Simulation summary

At the MACE-MPA-0 (machine-learned potential) level, AlGaS4Zn (I-4) shows a formation energy from the elements of -0.89 eV atom⁻¹. According to hybrid DFT (HSE06), 2H-YCuO2 (P63/mmc) (-2.4% biaxial strain in the (10-10) plane) has a calculated lowest direct bandgap of 4.018 eV. According to rev-vdW-DF2, HgF (I4/mmm) has a mean atomic volume of 18.9 Å³ per atom. Experiment gives it a volume of 18.25 Å³/atom (diffraction). At the DFT (r2SCAN) level, Ge3Ni6Sc4Sn (Pm) (P = 3 GPa) shows a longest Sc–X distance (X = first-shell neighbor) of 3.091 Å and a volume change of -2.226 %.